Simulation summary

Cd4OSe3 [Pmn21]; HSE06; theoretical E_g: 1.22 eV
Cs2TeCl4I2 [No. 139], (101) surface, film thickness 6.3 Å; optPBE-vdW; E_vac − E_VBM: 6.03 eV
CrTl2AgCl6 [No. 12]; SCAN0; theoretical largest energy gap near the Fermi level: 4.121 eV; theoretical energy gap between occupied and unoccupied states: 4.121 eV; maximum spin magnetic moment on a single atom: 3.000 μ_B
Mo4VGe3 [No. 140]; PET-MAD-S 1.6 (machine-learned potential); arithmetic mean of the Voigt and Reuss shear moduli: 115.2 GPa; VRH-averaged elastic modulus E: 290.0 GPa; second-order elastic constant C11: 392.7 GPa; second-order elastic constant C12: 131.2 GPa; second-order elastic constant C13: 108.2 GPa; second-order elastic constant C33: 332.1 GPa
wurtzite-derived beryllium silicon nitride; HSE06; cell volume per atom: 8.3 Å^3/atom [experimental value: volume 8.36 Å³/atom (diffraction)]
Al4RhMg2Ge2 [No. 12], Sn_{Al}, substituted fraction x = 1/16; BLYP; DOS within ~0.4 eV of E_F: 0.273 states/eV per atom
Ni5Mo [No. 189], (10-10) surface, film thickness 3.8 Å; LDA; E_vac − E_F: 5.01 eV
alpha-dicobalt silicide, Cu_{Si}, substituted fraction x = 1/8; HSE06 (remark: doubtful: the cells may be in different spin or electronic states, so their differences needn't come from the stated change); DOS within ~0.4 eV of E_F: 0.197 states/eV per atom; degree of spin polarisation around E_F: 17.58 %; total magnetization of the cell: 20.99 μ_B; maximum spin magnetic moment on a single atom: 1.719 μ_B
VW2 [I4/mmm], (001) surface, 18.5 Å film; r2SCAN; average nearest-neighbor distance ⟨d_NN⟩: 2.642 Å; extent of the slab's atomic coordinates along the surface normal: 16.65 Å; min. internuclear distance: 2.571 Å
ordered Cd0.8Zn0.2S0.8Se0.2 [No. 160], (11-20) surface, film thickness 6.1 Å; HSE06; theoretical E_g: 2.72 eV
WSSe [No. 58], 2D sheet, 2 monolayers; r2SCAN+D3(BJ); average nearest-neighbor distance ⟨d_NN⟩: 2.444 Å; geometric thickness (center to center of the outermost atoms): 9.860 Å; average layer-to-layer distance: 6.428 Å
PdYAs [No. 62], (100) surface, film thickness 3.5 Å; HISS+SOC; electron affinity (EA): 2.08 eV
AlPt3 [No. 127], Na_{Pt} (site 3 of 3), 8.33% Na-doped; PBEsol; DOS within ~0.4 eV of E_F: 0.459 states/eV per atom
ScPdNi4 [F-43m]; LDA; DOS within ~0.4 eV of E_F: 1.321 states/eV per atom
Ni2ZrSc [No. 225]; SevenNet-l3i5 (machine-learned potential); cell volume per atom: 16.4 Å^3/atom
ordered Pd3PtZn0.5Cd1.5 [No. 107]; LDA (remark: doubtful: it includes the strain energy of another functional's geometry); ΔE_f: -0.27 eV per atom
AlCo3 [No. 225], (110) surface, film thickness 4.0 Å; HSE06 (remark: doubtful); E_vac − E_F: 4.33 eV
InGaSbBi [No. 24]; MACE-MPA-0 (machine-learned potential); v_t (polycrystal): 1.632 km/s; Θ_D (elastic): 167.4 K
strontium trisulfide [No. 41], Lu_{Sr}, 25% Lu-doped; vdW-DF-cx (remark: doubtful: the moment doesn't fit the electron count, so bands are partly filled on this k-mesh); theoretical energy gap between occupied and unoccupied states: 0.000 eV
ordered Mg0.4Hg0.2Zn0.4Te [No. 44]; r2SCAN; ΔE_f: -0.68 eV per atom
Co2Rh3Ru [No. 156], (11-20) surface, film thickness 5.3 Å; HISS (remark: doubtful); E_vac − E_F: 4.28 eV
ordered AlAs0.75Sb0.25 [No. 24], Sn_{Sb}, substituted fraction x = 1/4; r2SCAN (remark: doubtful); total magnetization of the cell: 0.185 μ_B; maximum spin magnetic moment on a single atom: 0.037 μ_B
Al3ZnCa3Ge2 [No. 189]; PBEsol; DOS within ~0.4 eV of E_F: 0.320 states/eV per atom
Al3Pt [No. 62], (100) surface, film thickness 6.8 Å; MACE-MPA-0 (machine-learned potential); γ_surf: 1.23 J/m²